DFT results

When Si on the In site in tetragonal Au5InGe (space group P4/mmm, #123) (substituted fraction x = 1/4) is calculated with r²SCAN, the substitution energy is 1.21 eV.
When the (11-20) surface of Hf4InGaN2 (space group P-6m2) (4.8 Å film) is calculated with HISS, the density of states within about 0.2 eV of the Fermi energy is 0.500 states/eV per atom.
We ran HSE06 on tetragonal SrZn2P2 (101) (space group I4/mmm, #139) (11.2-Å-thick slab) and found that its computed band gap is 1.65 eV. Measurements on SrZn2P2 (P-3m1) find an optical gap of 1.7 eV (an indirect gap, at an unstated temperature, from a diffuse-reflectance Tauc plot, on a powder).
We ran HSE06 on a neutral vacancy on the Zr sublattice (13-fold site) in trigonal Zr6CoAs2 (space group P31m, #157) (27 atoms per supercell) and found that its density of states within about 0.4 eV of the Fermi energy is 0.665 states/eV per atom.
We ran BEEF-vdW on monoclinic Bi3SbTe6 (010) (space group P21/m, #11) (8.6-Å-thick slab) and found that its electron affinity (EA) is 4.21 eV.
We ran r²SCAN on rhombohedral V2Mo3 (10-11) (space group R-3m, #166) (10.8-Å-thick slab) and found that its nearest-neighbor distance averaged over all atoms is 2.559 Å, its geometric slab thickness excluding atomic radii is 9.747 Å and its min. internuclear distance is 2.466 Å.
We ran TASK on a neutral Pt vacancy (site 3 of 5) in Mn3Pt12Sn (space group P4/mmm) (32-atom cell) and found that its density of states within about 0.4 eV of the Fermi energy is 0.625 states/eV per atom, its spin polarization ratio near the Fermi energy is 10.39 %, its total spin magnetic moment of the cell is 27.8 μB and its maximum local spin moment is 4.260 μB.
When orthorhombic ordered SrCuSb0.5As0.5 (space group Imma, #74) is calculated with LDA, the density of states within about 0.4 eV of the Fermi energy is 0.121 states/eV per atom.
We ran HISS on monoclinic La4GaSb (100) (space group C2/c, #15) (8.2-Å-thick slab) and found that its computed band gap is 0.00 eV.
When Sc on the Y site (next to 2 Ir and 4 Te) in orthorhombic Y4IrTe3 (space group Cmmm, #65) (substituted fraction x = 1/16) is calculated with r²SCAN, the density of states within about 0.4 eV of the Fermi energy is 0.617 states/eV per atom.
When a sheet of TaBSe (space group R-3m) (1 layer) is calculated with r2SCAN+D3(BJ) (remark: doubtful), the vacuum work function is 4.84 eV.
When Sc2Ag3 (space group I4/mmm) is calculated with r²SCAN, the a-axis length is 3.503 Å, the length of lattice vector c is 15.61 Å, the calculated density is 7.170 g/cc, the nearest-neighbor distance averaged over all atoms is 2.910 Å and the mean Ag–neighbor distance (14 nearest neighbors) is 3.113 Å.